Al₅FeMn₄ (P4/mmm, no. 123) by PBEsol => volume per atom 12.4 Å^3/atom
InAg₆Ni₃Sb (Cm, no. 8), under uniaxial strain of +1% in the [010] direction by HSE06 => volume per atom 16.4 Å^3/atom
Sn₂YLaSb₂O₁₂ (P31m, no. 157), biaxial ε∥ = +2.25%, (0001) plane by r2SCAN => volume per atom 14.1 Å^3/atom
CdKRbO₂ (I4mm, no. 107) by HSE06 => volume per atom 23.6 Å^3/atom
Mo₅Nb₃ (Imm2, no. 44) by PET-OMAD-S (machine-learned potential) => volume per atom 16.1 Å^3/atom
SnH₂F₂ (C2/c, no. 15), at 4 GPa by HSE06+D3 => volume per atom 10.7 Å^3/atom
ZnN₂O₆ (Pa3̄, no. 205), under uniaxial strain of -2.4% in the [110] direction by PET-OMat-S+D3(BJ) (machine-learned potential) => volume per atom 11.9 Å^3/atom
HfScIr2 (P42/mmc) by CHGNet 0.3.0 (machine-learned potential) => volume per atom 17.4 Å^3/atom
SnAlCa₆O₂ (Fm3̄m, no. 225), biaxial ε∥ = +3%, (001) plane by PBEsol => volume per atom 22.5 Å^3/atom
AuAgK₂Cl₅F (Fmm2, no. 42) by PET-MAD-S 1.6+D3(BJ) (machine-learned potential) => volume per atom 25.4 Å^3/atom
V₂CaO₄ (Fd3̄m, no. 227) by PBEsol => volume per atom 11.7 Å^3/atom [lab value: V2CaO4 (Pnma): volume = 10.54 Å³/atom (diffraction)]
La₈As₄Sb₃P (I4/mmm, no. 139), under uniaxial strain of +1.5% in the [001] direction by PBEsol => volume per atom 30.5 Å^3/atom
ordered Hg₀.₂Mg₀.₈Te (R3m, no. 160) by PET-MAD-S 1.6 (machine-learned potential) => volume per atom 34.1 Å^3/atom
RhCo₄ (I4/m, no. 87) by PBEsol => volume per atom 11.2 Å^3/atom
nickel(II) tungstate (P2/c, no. 13), at 8 GPa by PET-OMat-S (machine-learned potential) => volume per atom 10.7 Å^3/atom [lab value: NiWO4 (P2/c) at ambient pressure: volume = 10.65 Å³/atom (diffraction)]
Ga₃Al₂N₃As₂ (C2, no. 5), biaxial ε∥ = -3%, (001) plane by HSE06 => volume per atom 14.1 Å^3/atom
titanium monocarbide (P6̄m2, no. 187) by HSE06 => volume per atom 10.6 Å^3/atom [lab value: TiC (Fm-3m): volume = 10.13 Å³/atom (diffraction)]
GaIn₆P₇ (R3, no. 146) by MACE-MPA-0 (machine-learned potential) => volume per atom 25.8 Å^3/atom
AuFeFBr3 (P1) by r²SCAN+D3(BJ) => volume per atom 27.6 Å^3/atom
CoPd3Fe3 (R3m) by PBEsol => volume per atom 12.9 Å^3/atom
B2 iron rhodium by r2SCAN => volume per atom 13.4 Å^3/atom [lab value: volume = 13.41 Å³/atom (diffraction)]
ZnPd (Pmmn, no. 59) by MACE-MPA-0 (machine-learned potential) => volume per atom 14.9 Å^3/atom [lab value: ZnPd (P4/mmm): volume = 14.06 Å³/atom (diffraction)]
alpha-magnesium pyrovanadate (P2₁/c, no. 14), under uniaxial strain of -2% in the [010] direction by N12 => volume per atom 11.4 Å^3/atom [lab value: unstrained Mg2V2O7 (P21/c): volume = 11.74 Å³/atom (diffraction)]
AlIr₆Mg₅ (Immm, no. 71) by HSE06 => volume per atom 14.4 Å^3/atom
C₅H₇F₂N₅ (Pnma, no. 62) by rVV10 => volume per atom 8.9 Å^3/atom
SnMg₃F₂ (Cmcm, no. 63), at 1 GPa by PBEsol => volume per atom 16.4 Å^3/atom
HgCuAgGeS₄ (I4̄, no. 82), under uniaxial strain of -3% in the [100] direction by PET-MAD-S 1.6 (machine-learned potential) => volume per atom 21.4 Å^3/atom
Ga₂Mn (I4/mmm, no. 139) by LDA => volume per atom 12.8 Å^3/atom
AuCaSb (P6₃mc, no. 186), biaxial ε∥ = +2.4%, (101̄0) plane by r²SCAN-L => volume per atom 25.9 Å^3/atom [lab value: unstrained AuCaSb (P63/mmc): volume = 23.85 Å³/atom (diffraction)]
MoCo3Si4 (R3) by PET-OMat-S (machine-learned potential) => volume per atom 12.1 Å^3/atom
Bi₂Ba₂O₅ (P2₁/c, no. 14) by PBEsol => volume per atom 18.4 Å^3/atom
Pd₇Ge₃Si (P6̄m2, no. 187) by r2SCAN => volume per atom 15.4 Å^3/atom